When Hf3SiO8 in P-43m is calculated with r2SCAN, the bulk modulus K is 253 GPa.
When Zn3In2Te6 in R3 is calculated with r²SCAN+U, the bulk modulus K is 34 GPa.
We ran r2SCAN on CaCuSn in F4̄3m, cubic and found that its bulk modulus K is 56 GPa.
When ScSe₂ in C2/m, monoclinic is calculated with r2SCAN, the bulk modulus K is 44 GPa.
When RuAs4 in C2/m is calculated with r2SCAN, the bulk modulus K is 118 GPa.
When Ba₃CeS₇ in Imm2, orthorhombic is calculated with r²SCAN+rVV10, the bulk modulus K is 49 GPa.
We ran r2SCAN on Li₂ZnGeSe₄ in I4̄, tetragonal and found that its bulk modulus K is 38 GPa.
When strontium gallate (SrGa₂O₄) in P6₃, hexagonal is calculated with r2SCAN, the bulk modulus K is 80 GPa.
We ran r2SCAN on Bi2Ir2O7 in Fd-3m and found that its bulk modulus K is 205 GPa.
We ran r²SCAN+U on Ca₂Mn(OH)₆ in P2₁/c, monoclinic and found that its bulk modulus K is 52 GPa.
When Fe₅Pd in Cmmm, orthorhombic is calculated with r2SCAN, the bulk modulus K is 176 GPa.
When Ho₄BS₃ in R3̄m, rhombohedral is calculated with r2SCAN, the bulk modulus K is 94 GPa.
When rock-salt ZrSe is calculated with r²SCAN+rVV10, the bulk modulus K is 120 GPa.
We ran r²SCAN+U on Cu₂Co(AsO₄)₂ in P1̄, triclinic and found that its bulk modulus K is 69 GPa.
When CaLaMnTaO6 in Pc is calculated with r2SCAN, the bulk modulus K is 152 GPa.
When Sb₂TeSe₂ in R3̄m, rhombohedral is calculated with r²SCAN+D3, the bulk modulus K is 33 GPa.
We ran r2SCAN on ruarsite (RuAsS) and found that its bulk modulus K is 166 GPa.
When ScTe3 in P21/m is calculated with r²SCAN+rVV10, the bulk modulus K is 28 GPa.
When 2H-silver gallium oxide is calculated with r2SCAN, the bulk modulus K is 160 GPa. Measurements on AgGaO2 (3-layer polytype, R-3m) find a bulk modulus of 169 GPa (powder, synchrotron XRD to 9.7 GPa).
We ran r2SCAN on LuZnAsO in P4/nmm, tetragonal and found that its bulk modulus K is 87 GPa.
We ran r2SCAN on ZnMoN₂ in P6₃/mmc, hexagonal and found that its bulk modulus K is 276 GPa.
When Bi₂Sn₃Se₆ in R3̄m, rhombohedral is calculated with r²SCAN+rVV10, the bulk modulus K is 41 GPa.
We ran r²SCAN+rVV10 on sillimanite (Al2SiO5) in Pnma and found that its bulk modulus K is 176 GPa. When Al2SiO5 (Pnma) is measured, the bulk modulus is 166.4 GPa (sillimanite, single crystal, Reuss average from single-crystal constants, Brillouin scattering).
We ran r²SCAN+rVV10 on Cu₂SnTeSe₂ in Cmc2₁, orthorhombic and found that its bulk modulus K is 61 GPa.
We ran r2SCAN on FeB-type TiSi in Pnma and found that its bulk modulus K is 155 GPa.
When Sc₇In₃ in Immm, orthorhombic is calculated with r2SCAN, the bulk modulus K is 69 GPa.
When Ti2VC3 in Immm is calculated with r2SCAN, the bulk modulus K is 282 GPa.
When CdSn2As2 in R-3m is calculated with r2SCAN, the bulk modulus K is 54 GPa.
When AlB2-type manganese diboride in P6/mmm, hexagonal is calculated with r2SCAN, the bulk modulus K is 196 GPa. Experiment gives it a bulk modulus of 169.9 GPa (powder, X-ray diffraction in a diamond anvil cell).
When Zn₂NiTa₂O₈ in C2/c, monoclinic is calculated with r²SCAN+U, the bulk modulus K is 156 GPa.
We ran r²SCAN+rVV10 on Mg2HgSe3 in Cc and found that its bulk modulus K is 51 GPa.
When NbIrGe in Pnma, orthorhombic is calculated with PBEsol, the bulk modulus K is 245 GPa.